Computed values

At the r²SCAN level, Sc2ZrO (space group Cmmm) shows a shear modulus of elasticity of 59 GPa and a Young's modulus of elasticity of 149 GPa. At the r2SCANh level, PbTa4O11 (space group P2/c, #13) shows a theoretical Eg^dir of 4.56 eV, a theoretical band gap in the presence of spin-orbit coupling of 4.48 eV, a ρ_calc of 9.05 g/cm^3 and an energy relative to the most stable decomposition products of 17 meV atom⁻¹. When PbTa4O11 (R3) is measured, the band gap is 3.8 eV (powder). At the r²SCAN level, ZrCo4Cd (space group F-43m, #216) shows a volume of 13.8 Å^3/atom. According to r2SCAN+rVV10, Ta2SbO7 (space group C2/c, #15) has a ΔHf of -2.61 eV/atom.